Calculations on a 2D sheet of Hf2ZrS4Te2 (C2/m) (1-layer slab) with PBE+D3(BJ) yield a cleavage energy Ecl of 0.4 J m-2.
With DFT-PBEsol, we obtain for a substitutional bismuth impurity at the silicon site in thortveitite-type indium pyrosilicate (1 of 6 replaced) a total spin moment ms of the cell of 1 Bohr magnetons and a largest on-site spin moment of 0.229 Bohr magnetons.
Calculations on the RhPt(11-20) surface (R-3m) (9.5 Å thick film) with DFT-PBE yield a DOS within ~0.2 eV of EF of 1.796 states/eV per atom.
Calculations on a neutral O vacancy (next to 1 Nb and 2 Ta) in TaNbO3 (Cm) (30-atom cell, from the pure elements) with DFT-PBEsol yield an E_f of 5.8 eV.
Calculations on a slab model of the (100) surface of LaCuAl3 (~8 Å thick, outermost Cu replaced by Ni) with DFT-PBEsol yield a DOS within ~0.2 eV of EF of 0.689 states/eV per atom.
With DFT-PBE, we obtain for the Sc2GaN3(10-10) surface (P-3m1) (8.1 Å thick film) (remark: doubtful: it includes the strain energy of another functional's geometry) a specific surface energy of 2.7 J m-2.
Calculations on the (100) surface of Ga3NSb2 (I-4m2) (3.9 Å film) with RPBE (remark: doubtful) yield a DOS within ~0.2 eV of EF of 0.102 states/eV per atom.
Calculations on Cd3ZnS2Se2 (P3m1) with DFT (r2SCAN) yield an a-axis lattice constant of 4.147 Å and a c of 13.76 Å.
With DFT (r2SCAN), we obtain for a neutral Ga vacancy (site 4 of 5) in Ga5Al2As7 (Cm) (42-atom cell) a total spin moment ms of the cell of 1.024 Bohr magnetons and a largest on-site spin moment of 0.118 Bohr magnetons.
With DFT-PBEsol, we obtain for the (10-10) surface of HfTiN2 (P-3m1) (10.5 Å film) a DOS within ~0.2 eV of EF of 0.427 states/eV per atom.
With DFT-PBEsol, we obtain for Bi substituting for Ta in a sheet of TaS2 (1 in 12) an a-axis lattice constant of 3.399 Å, a height difference Δz between the highest and lowest atoms of 3.074 Å, a mean distance between the dopant and its 6 nearest neighbours of 2.657 Å and a relative variation of the area per atom of 4.163 %.
With DFT (r2SCAN), we obtain for the (10-10) surface of delta′-NbN (P63/mmc) (10.2 Å film) a WF of 3.8 eV. Experimentally, NbN (phase not stated) has a work function of 3.92 eV.
Calculations on a neutral nickel interstitial in IrPtNi2Si4 (Pm) (calculated in a cell of 32 atoms) with DFT (r2SCAN) yield a DOS within ~0.4 eV of EF of 0.241 states/eV per atom.
Calculations on the HfSnO4(001) surface (P2/c) (7.9 Å thick film) with DFT-PBE yield a VBM depth below vacuum of 5.9 eV.
With DFT (r2SCAN), we obtain for CoWP (Pnma) an E_form of -0.4 eV per atom.
With DFT (r2SCAN), we obtain for the (11-20) surface of GaAlBAs3 (P3m1) (5.8 Å film) a VBM depth below vacuum of 4.8 eV.
Calculations on SnGe3Si8 (C2) with DFT (r2SCAN) yield a me* of 0.28 m_e.
With DFT-PBE, we obtain for a neutral sulfur-on-selenium antisite in Pb2Sn2S3Se (P1) (32-atom supercell, elemental reference states) (remark: doubtful: it includes the strain energy of another functional's geometry) an E_f of -0.1 eV.
Calculations on MnP-type palladium monosilicide with DFT-PBEsol yield an a-axis lattice constant of 5.545 Å, a b lattice parameter of 3.452 Å, a c of 6.076 Å, a calculated density of 7.681 g/cm^3, an average nearest-neighbor distance of 2.430 Å and a mean nearest-neighbour (NN) distance of silicon for a coordination number of 8 of 2.566 Å. Measurements on it find a = 5.65, b = 3.4, c = 6.15 Å (powder, X-ray diffraction, on the paper's own axes) and a density of 7.76 g/cm³ (MnP type).
Calculations on MgCdSSe (P3m1) with MACE-MPA-0 (machine-learned potential) yield an E_form of -1.0 eV per atom.
With PW91, we obtain for the (11-20) face of gallium(II) selenide (GaSe) (P6_3/mmc) (13.4 Å thick film) a specific surface energy of 0.3 J m-2.
With DFT (LDA), we obtain for CoZn4O5 (Immm) a net spin moment of 0.3 Bohr magnetons per atom.
With revPBE, we obtain for the ZrTiSi4(010) surface (Amm2) (7.2 Å thick film) a WF of 4.2 eV.
With DFT-PBEsol, we obtain for the Cd5SeTe4(11-20) surface (R3m) (4.5 Å thick film) an EA of 3.5 eV.
With revPBE, we obtain for the (0001) surface of alpha-Ga2O3 (R-3c) (6.8 Å film) a computed bandgap of 3.0 eV. As measured, bulk Ga2O3 (α, corundum, R-3c) has a band gap of 5.1 eV.
Calculations on PtPdSi2 (P2_1/m) with PET-OMAD-S (machine-learned potential) yield a K0 of 171 GPa.
With DFT-PBE, we obtain for the (11-20) face of zinc silicon nitride (ZnSiN2) (R3m) (7.7 Å thick film) an EA of 4.3 eV.
Calculations on a slab model of the (001) surface of nickel monosilicide (NiSi) (~11 Å thick, outermost Si replaced by Al) with DFT-PBE yield an average nearest-neighbor distance of 2.284 Å, a height difference Δz between the highest and lowest atoms of 10.05 Å and a nearest-neighbor distance between a substituted site and the rest of the film of 2.331 Å.
Calculations on the SnSiGe2(11-20) surface (R3m) (film thickness: 6.3 Å, termination: H) with DFT-PBE yield a computed direct band gap of 1.433 eV.
Calculations on rock-salt LiCl (Fm-3m) with hybrid DFT (HSE06) yield a computed direct band gap of 7.693 eV. Experimentally, it has a band gap of 9.4 eV (rock salt, mostly low-temperature values).
With RPBE, we obtain for the (001) surface of Au (Fm-3m) (6.1 Å film) a WF of 4.9 eV. Measurements on it find a work function of 5.47 eV (fcc, single crystal, (001) face).
Calculations on Sr16GaHg15 (Fm-3m) with TPSS yield a DOS within ~0.4 eV of EF of 0.672 states/eV per atom.